| compound | space group | system | method | remark | result | measured |
|---|---|---|---|---|---|---|
| rhombohedral In2O3 | - | (10-11) facet, 4.6 Å thick film | HSE06@PBE | - | calculated E_g 2.38 eV | bulk In2O3 (rhombohedral (corundum-type), from the matched diffraction card and hexagonal indexing, R-3c): optical gap = 3.08 eV (powder, UV-visible absorption) |
| Pb2Cs2Cl3I2Br | Pmmm, No. 47 | - | r2SCAN+SOC | doubtful: it includes the strain energy of another functional's geometry | energy of mixing ΔE_mix (reference states: Cs2Pb2Cl3Br3 and Cs2Pb2Cl3I3, both in space group Pmmm) 5.733 meV per atom | - |
| FeNi | R-3m, No. 166 | (10-10) facet, 4.4 Å thick film | LDA | - | total magnetic moment per atom 1.77 μ_B/atom | - |
| WSSe | Cm, No. 8 | sheet, 3-layer-thick film | revPBE | doubtful | electron affinity 3.80 eV | - |
| AlIn4As5 | R3m, No. 160 | (11-20) facet, 6.5 Å thick film | PBE | - | IP 5.01 eV | - |
| ZnCdCaSb2 | P3m1, No. 156 | (11-20) facet, 6.8 Å thick film | PBEsol | - | IP 4.08 eV | - |
| Ge3HfSi2N8 | C2, No. 5 | - | LDA | - | V/N 10.9 Å^3/atom | - |
| BaS2 | Cmmm, No. 65 | (100) facet, 6.5 Å thick film | PBE | - | electron work function 3.58 eV | - |
| Zr3Hf2N5 | C2/m, No. 12 | C-for-N substitution (C_N) (next to 3 Hf and 3 Zr), substitution level 1/15 | PBE | - | a-axis lattice constant 5.611 angstrom; cell parameter along the b axis 3.241 angstrom; c-axis length 13.38 angstrom; mean distance between the dopant and its 6 nearest neighbours 2.268 angstrom; lattice volume change on a per-atom basis 0.532 % | - |
| GaB4P5 | Cm | neutral P vacancy (site 1 of 5), 30-atom cell, from the pure elements | MACE-MPA-0 (machine-learned potential) | - | E_f 3.06 eV | - |
| SnBeAs2 | R3m, No. 160 | - | PET-MAD-S 1.6 (machine-learned potential) | - | V/N 22.5 Å^3/atom | - |
| chalcopyrite CuInS2 | I-42d | (110) surface, 7.8 Å film | PET-OMat-S+D3(BJ) (machine-learned potential) | - | surface energy per unit area 0.67 J/m² | - |
| LuMg3 | Pm-3m, No. 221 | - | PET-OMat-S (machine-learned potential) | - | V/N 24.5 Å^3/atom | - |
| 1T-HfSe2 | P-3m1 | - | PBE+D3(BJ) | - | a-axis lattice constant 3.715 angstrom; c-axis length 6.079 angstrom; crystal density 7.688 g cm⁻³; mean nearest-neighbour distance 2.666 angstrom; average distance between Hf and its 6 nearest neighbours 2.666 angstrom | a = 3.75, c = 6.16 Å (X-ray diffraction), density = 7.46 g/cm³ |
| FeB-type TiSi | - | (010) facet, 5.4 Å thick film | PBE | - | electron work function 4.09 eV | - |
| Sc2O2Se | I4/mmm, No. 139 | Cl-for-Se substitution (Cl_Se), substitution level 1/5 | PBEsol | - | substitutional energy -0.22 eV | - |